Computed values

CaMgTeSe in P21/m by r2SCAN+rVV10 → bulk modulus B 52 GPa
bixbyite-type bismuth sesquioxide by hybrid DFT (HSE06) → calculated Eg^dir 2.72 eV [observed: Bi2O3 (β, tetragonal, P-421c): band gap 2.58 eV]
YbCoSi in Pnma by DFT (r2SCAN) → shear modulus μ 57 GPa, modulus of elasticity in tension 140 GPa
AgAuF4 (silver tetrafluoroaurate) in Cmc21 by r2SCAN+rVV10 → net magnetization 0.00 Bohr magnetons per atom
Ga2Mo3O12 (gallium(III) molybdate) in P2/c by r2SCAN+U → bulk modulus B 137 GPa
Tl4ZrS4 in P-421c by DFT (r2SCAN) → atomic volume 31.9 A^3/atom [observed: Tl4ZrS4 (P-1): volume 26.31 Å³/atom (296 K, diffraction)]
Gd5Pb3 in P63/mcm by DFT (r2SCAN) → maximum magnetic moment on an individual atom 7.41 μ_B, net magnetization 1.81 T, abs(P(EF)) 80 %, FM stabilisation energy against the most favourable competing order 33 meV per magnetic atom
NaGdSi2N4 in I-4 by r2SCAN+U, at the ground state's structure → estimated depth of the Ce³⁺ 5d level below the conduction band edge 0.58 eV
Ti2Pd4Zn in I4/mmm by DFT (r2SCAN) → shear modulus μ 47 GPa, modulus of elasticity in tension 130 GPa
La2SbN in C2/c by r2SCAN+rVV10 → atomic volume 28.8 A^3/atom
ordered CaSe0.5S0.5 in P63/mmc by r2SCAN+rVV10 → shear modulus μ 39 GPa, modulus of elasticity in tension 96 GPa
BaSrScO3Cl in P-421m, Zr on Sc's site by derived from HSE06, and from the study of a defect (r2SCAN, against HSE06's band edges, with one trapped carrier's self-interaction removed) → ionised-donor formation energy ΔEf at the CB minimum 1.47 eV
BeZnSi2As4 in Pc by DFT (r2SCAN) → enthalpy of formation -0.27 eV/atom
Ga7TcSi8O28 in P1 by DFT (r2SCAN) → shear modulus μ 67 GPa, modulus of elasticity in tension 171 GPa
W5Mo7 in P2/m by DFT (r2SCAN) → mass density 13.98 g/cc, ΔE vs. competing phases 6 meV atom⁻¹, atomization energy per atom 6.60 eV/atom, DOS(EF) 0.50 per eV per atom
CuGaTe2 (copper gallium ditelluride) in Pna21 by r2SCAN+rVV10 → bulk modulus B 57 GPa [observed: CuGaTe2 (chalcopyrite, I-42d): bulk modulus 44 GPa]